First-principles data

r²SCAN predicts that Mn2Rh4SnSb (space group R-3m) has a largest atomic moment of 4.04 μB, a magnetisation of 1.02 T, a size of the spin polarisation at Fermi level of 22 % and a lead of parallel spins over the best other order of 30 meV per magnetic atom.
PBEsol, for the best-conducting or the mean polarisation predicts that SrPd2Al2 (space group I4/mmm) (wavelength: 633, thickness: 10) (remark: above a zero of ε1 at 3.34 eV that is too damped to count) has an energy of the lowest plasmon for the best-conducting or the mean polarisation of 12.63 eV.
r²SCAN predicts that KSrPd3Au (space group R3m) has a density of 8.64 g/cm³, a cohesive energy of 3.55 eV/atom and a states at Fermi level of 0.276 per eV per atom.
HSE06 predicts that Cs2SbCl6 (space group I4_1/amd, no. 141) has a computed least direct gap of 0.95 eV, a density of 3.18 g/cm³ and an energy above competing phases of -8 meV/atom.
r²SCAN predicts that CaCu (space group P6_3/mmc, no. 194) (spin polarisation off) has a formation energy of -0.10 eV per atom.
r²SCAN predicts that LaYO2Se (space group P3m1, no. 156) has a static dielectric constant of 15.0.
r2SCAN+rVV10 gives Ba2YPaO6 (space group Fm-3m) a computed band gap of 3.94 eV.
r²SCAN predicts that Ba2CdBi (space group Fm-3m) has a volume of 38.9 Å³ per atom.
PBEsol gives Pd2CuIn (space group P4/mmm, no. 123) a phonon-limited resistivity at 300 K along the best direction of 4.94 μΩ cm, a ratio of the highest to the lowest resistivity by direction of 1.71, a phonon-limited resistivity at 77 K by Ziman's formula of 1.30 μΩ cm, a rise of the phonon-limited resistivity with temperature at 300 K of 0.35 % per K, a Drude lifetime of the electrons at 300 K of 29.4 fs and a plasma energy in PBEsol of 4.94 eV.
HSE06 gives Rb2Zn3Te4 (space group C222, no. 21) a magnetic moment of 0.00 μB per atom.
r²SCAN predicts that BiTiSbO6 (space group P312, no. 149) has a largest coupling of a shear thickness vibration of 0.7 %, a largest transverse coefficient e31,f of a clamped film of 1.05 C/m² and a largest harvesting figure e31,f²/ε of 3.1 GPa.
HSE06 gives vacancy-ordered double perovskite Cs2PdBr6 (space group Fm-3m, no. 225) a computed band gap of 1.50 eV. In the lab, it shows a band gap of 1.58 eV (single crystal, diffuse reflectance).
r²SCAN gives NaAlMoO4F2 (space group P2_1/c, no. 14) (window: 700 1400) a strongest Raman line between 700 and 1400 cm⁻¹ of 968 cm⁻¹, a scattering efficiency of the strongest Raman line between 700 and 1400 cm⁻¹ of 121.6 10⁻⁹ per cm and steradian, a scattering efficiency of all the Raman lines between 700 and 1400 cm⁻¹, longitudinal ones aside of 215.4 10⁻⁹ per cm and steradian, a share of the strongest Raman line between 700 and 1400 cm⁻¹ in the spectrum's area of 29 % and a highest vibration at Γ, without the longitudinal shift of 991 cm⁻¹.
r²SCAN predicts that ZnTeO3 (space group P6_3, no. 173) has a volume of 14.8 Å³ per atom. As measured, ZnTeO3 (Pbca) has a volume of 14.46 Å³/atom (diffraction).
r²SCAN predicts that IrAlSi (space group F-43m) has a formation energy of -0.67 eV per atom.
HSE06 predicts that MoMn2P12 (space group C2/c) has a computed least direct gap of 1.17 eV.